First-principles data

AFQMC on the volume (with the RPA's size correction and r2SCAN's curve) predicts that Sr3CdO4 in Pm-3m has an auxiliary-field QMC bulk modulus B of 97 GPa and a V_AFQMC of 15.98 Å^3/atom. r²SCAN predicts that TiSnB2O6 in No. 148 has a V/N of 11.1 Å^3/atom. r2SCAN+U predicts that Co3Mg2O5 in No. 2 has an E_form of -1.96 eV atom⁻¹. r²SCAN gives CoKCs2I6 in No. 225 a density ρ of 4.37 g/cc, an energy relative to the most stable decomposition products of 118 meV/atom and a cohesive energy of the solid of 2.52 eV atom⁻¹. r²SCAN predicts that Mn3CaC4 in No. 215 has a V/N of 12.7 Å^3/atom. GGA-PBE gives Gd2CSe in No. 166 a V/N of 21.0 Å^3/atom. vdW-DF3-opt2 gives Sr2RaI2Br4 in No. 164 an E_form of -2.02 eV atom⁻¹. GGA-PBE gives Ti3Si4Sb2 in No. 63 an E_form of -0.51 eV atom⁻¹. r²SCAN gives IrPS in No. 31 a total magnetic moment per atom of 0.00 μB per atom. r2SCAN+U+rVV10 gives InMnBr3 in No. 62 a density ρ of 4.81 g/cc and an energy relative to the most stable decomposition products of -2 meV/atom. r²SCAN predicts that Fe3GeAs2 in No. 189 has a V/N of 15.0 Å^3/atom. r²SCAN gives Cu4CaP2 in No. 136 a density ρ of 5.96 g/cc, a cohesive energy of the solid of 4.00 eV atom⁻¹ and a density of states at the Fermi level of 0.17 per eV per atom. HSE gives Pd2TeO6 in No. 149 a total magnetic moment per atom of 0.00 μB per atom. r²SCAN gives RuTlF6 in No. 148 a density ρ of 5.60 g/cc, an energy relative to the most stable decomposition products of -64 meV/atom and a cohesive energy of the solid of 3.79 eV atom⁻¹. r2SCAN+D4 gives NbYN2I2 in No. 12 an exfoliation energy of 10.5 meV/Å^2. r²SCAN gives Zr2Li2CN2 in No. 166 a density ρ of 5.10 g/cc, an energy relative to the most stable decomposition products of 22 meV/atom and a cohesive energy of the solid of 5.73 eV atom⁻¹. r²SCAN gives IrThLu in No. 62 a bulk modulus (K) of 91 GPa, a shear modulus μ of 20 GPa and a modulus of elasticity of 56 GPa. r²SCAN predicts that KPt4P in P-1 has a density ρ of 9.18 g/cc, an energy relative to the most stable decomposition products of 79 meV/atom, a cohesive energy of the solid of 4.80 eV atom⁻¹ and a density of states at the Fermi level of 0.27 per eV per atom. r²SCAN gives SnNi2ScLu in No. 59 a total magnetic moment per atom of 0.00 μB per atom. PBEsol+DMFT at 600 K, paramagnetic gives Fe2GeO4 in No. 227 (double counting: following, kelvin: 600) a DMFT-calculated electronic gap of the paramagnet of 1.7 eV, a maximum single-axis long-lived local moment of the paramagnetic phase from DMFT of 3.9 Bohr magnetons and a max. local √⟨m_z²⟩ (DMFT) of 3.88 Bohr magnetons. Measurements on Fe2GeO4 (spinel, Fd-3m) find an optical gap of 2.3 eV (single crystal, approximate, optical absorption edge). r2SCAN+D4 predicts that chalcopyrite GaAgSe2 has a total magnetic moment per atom of 0.00 μB per atom. G₀W₀@r2SCAN gives WLaN3 in No. 33 (gap: G0W0, wavelength: 589, thickness: 500) a computed G₀W₀ quasiparticle gap to which the spectrum is aligned of 1.40 eV. Measurements on WLaN3 (R3c) find a band gap of 1.2 eV (powder). PBEsol+DMFT at 600 K gives MgCdFe4O8 in F-43m a magnetic-ion share of the DOS at whichever edge of that gap has the smaller share of 44 %. r2SCAN+rVV10 predicts that SnZnTl2Se4 in No. 121 has a total magnetic moment per atom of 0.00 μB per atom. r2SCAN+D4 predicts that NH4Br3 in Pnma (species: Br N2) has an energy required to release solid Br of 0.09 eV per Br atom, a mass fraction released as Br in the first step of 62.0 %, an energy required to liberate one N2 molecule of 3.31 eV per molecule and a mass loss as N2 in the first decomposition step of 3.6 %. r2SCAN+U gives Tl2VF6 in I4/mmm a V/N of 17.2 Å^3/atom. r²SCAN gives Mo2FeO6 in No. 136 a density ρ of 5.93 g/cc, an energy relative to the most stable decomposition products of 28 meV/atom, a cohesive energy of the solid of 5.63 eV atom⁻¹ and a density of states at the Fermi level of 0.21 per eV per atom. r²SCAN gives GdRh6SnB2 in P4/mmm a bulk modulus B_0 of 205 GPa. GGA-PBE predicts that Cr2KOF5 in No. 123 has a density ρ of 3.53 g/cc, an energy relative to the most stable decomposition products of 129 meV/atom and a cohesive energy of the solid of 4.48 eV atom⁻¹. r2SCAN+U gives Co4Ba2O7 in No. 44 a total magnetic moment per atom of 0.00 μB per atom. r2SCAN+rVV10 gives Ba4O3(OH)2 in P-3m1 a V/N of 18.0 Å^3/atom. HSE gives IrCl2F4 in P-1 a maximum on-site magnetic moment of 1.18 Bohr magnetons, a saturation magnetisation μ_0M_s of 0.00 T and a magnetic energy difference ΔE = E_other − E_FM (lowest-energy other order) of -5 meV per magnetic atom.